First-principles data

At the r2SCAN meta-GGA level, Ge5Si3 [Cm, #8] (ε_biax = +3% in the (001) plane) (remark: doubtful) shows an energy relative to the unstrained cell of 19.95 meV/atom.
At the DFT-LDA level, GeSi3C3Sn [Pm, #6] (under 10 GPa) shows a longest distance from C to its first shell of neighbours of 1.905 Å and a change in volume of -5.795 %.
According to HSE06 hybrid DFT, TiNb4CN4 [R3m, #160] has a calculated band gap of 0.00 eV.
In experiments on unstrained SiO2 (P3221), the volume is 13.03 Å³/atom (diffraction). At the Tersoff (force field) level, silica (SiO2) [Pna2_1, #33] (ε_[001] = +2.4%, uniaxial) shows a volume of 15.9 Å³ per atom.
According to GLLB-SC, ZnCdSeTe [R3m, #160] has a calculated smallest direct gap of 1.478 eV.
According to DFT-LDA, GeSn5N8 [Pm, #6] has a volume of 15.3 Å³ per atom.
At the DFT (PBE) level, Sn2CoRu [P2_1, #4] shows a shortest distance from Ru to its first shell of neighbours of 2.650 Å and a longest distance from Ru to its first shell of neighbours of 3.211 Å.
At the PET-OMat-S (machine-learned potential) level, W4TaGe3Si7 [Cm, #8] shows a volume of 14.4 Å³ per atom.
At the DFT (PBE) level, Al4PAs2Sb [Pm, #6] (remark: doubtful: it includes the strain energy of another functional's geometry) shows an energy relative to the Pmm2 order of 5.799 meV/atom.
According to DFT (PBEsol), NiPdPtFe [Pmmm, #47] (ε_[010] = +2%, uniaxial) has a density of states within about 0.2 eV of the Fermi level of 0.862 states/eV per atom, a mean Fermi velocity of 3.114 10⁵ m/s, a spin polarisation near the Fermi level of -54.25 %, a largest spin moment on one atom of 3.103 μB, an energy relative to the unstrained cell of 2.895 meV/atom and a uniaxial stress, positive in tension of 3.692 GPa.
At the HSE06@PBE level, HfAl2BaO6 [R32, #155] shows a calculated band gap of 5.04 eV.
According to r2SCAN+rVV10, GaInSb2 [P3m1, #156] has a lowest optical phonon at the zone centre (negative if imaginary) of 32.76 cm⁻¹.
At the DFT (PBEsol) level, LaSO [Cmce, #64] (ε_[100] = -1.5%, uniaxial) shows a lowest optical phonon at the zone centre (negative if imaginary) of 71.95 cm⁻¹.
At the DFT (PBE) level, AlFe8Ta3 [P3m1, #156] shows an energy of formation of -0.23 eV per atom.
According to DFT (PBEsol), ZrBeSi [P63/mmc] (-1% biaxial strain in the (11-20) plane) (remark: without LO-TO splitting) has a top optical phonon of 701 cm⁻¹.
At the PET-OMAD-S (machine-learned potential) level, PbAgPt [Imma, #74] (remark: doubtful: it relaxed to a cell whose proportions differ from the given one's by over 8%) shows a bulk modulus of 95 GPa.
According to DFT (PBEsol), WGeSi [Cm] (+0.8% uniaxial strain along [001]) has a lattice constant a of 8.629 Å, a lattice constant b of 3.250 Å, a lattice constant c of 12.74 Å, a density of 11.08 g/cm³, a mean distance to the nearest neighbour of 2.624 Å and a shortest distance from W to its first shell of neighbours of 2.595 Å.
According to DFT (PBE), A15 IrNb3 has a density of states within about 0.2 eV of the Fermi level of 0.663 states/eV per atom.
At the DFT (PBEsol) level, Ge2ZrTiO6 [Pmm2, #25] shows a mean electron mass of 0.44 electron masses.
At the WC level, Hf3Nb2N5 [R-3m] (at 12 GPa) shows a density of states within about 0.2 eV of the Fermi level of 0.333 states/eV per atom.
According to RPBE, Ag3ClBr2 [P-3m1, #164] has a calculated smallest direct gap of 1.369 eV.
According to DFT (PBE), ReTa [P4/nmm, #129] has a resistivity times mean free path, ρλ (in the basal plane) of 9.735 10⁻¹⁶ Ω m² and a resistivity times mean free path, ρλ (along c) of 14.05 10⁻¹⁶ Ω m².
According to SevenNet-l3i5+D3(BJ) (machine-learned potential), Mg2PI [R3m] has a lowest optical phonon at the zone centre (negative if imaginary) of 24.27 cm⁻¹.
Measurements on unstrained InS (orthorhombic, Pnnm) find an electron mass of 0.4 m_e. At the PBE+D3(BJ) level, indium monosulfide (InS) [P6_3/mmc, #194] (in the InSe lattice) shows a mean electron mass of 0.14 electron masses.
At the DFT (PBE) level, Bi2Na2O3Se [Imm2, #44] shows a volume of 21.5 Å³ per atom.
At the DFT (PBE) level, NiPtSi2 [Pmn2_1, #31] (under 3 GPa) shows a volume of 13.7 Å³ per atom.
According to MACE-MPA-0 (machine-learned potential), GaInSc2O6 [R3, #146] (remark: without LO-TO splitting) has a top optical phonon of 617 cm⁻¹.
At the DFT (PBEsol) level, TiNbSr2O6 [P4/mmm, #123] (ε_biax = +1.5% in the (110) plane) shows an energy relative to the unstrained cell of 5.475 meV/atom and a mean in-plane stress, positive in tension of 4.814 GPa.
At the DFT (PBEsol) level, TiZrBa2O6 [P4/mmm, #123] (ε_[001] = -1%, uniaxial) shows a lattice constant a of 4.115 Å, a lattice constant c of 8.059 Å, a density of 6.202 g/cm³, a mean distance to the nearest neighbour of 2.170 Å, a shortest distance from O to its first shell of neighbours of 1.922 Å and a longest distance from O to its first shell of neighbours of 2.108 Å.
At the PET-OMAD-S (machine-learned potential) level, CdSnAsBi [R3m, #160] (remark: without LO-TO splitting) shows a top optical phonon of 211 cm⁻¹.
At the DFT (PBE) level, Sn2AuCu2Ag [I4mm, #107] (ε_biax = -1% in the (100) plane) shows a density of states within about 0.2 eV of the Fermi level of 0.338 states/eV per atom, an energy relative to the unstrained cell of 1.790 meV/atom and a mean in-plane stress, positive in tension of -1.459 GPa.
At the DFT (PBE) level, CoMnPr [Ima2, #46] shows a lattice constant a of 5.340 Å, a lattice constant b of 7.347 Å, a lattice constant c of 4.862 Å, a density of 8.872 g/cm³, a mean distance to the nearest neighbour of 2.634 Å and a shortest distance from Mn to its first shell of neighbours of 2.431 Å.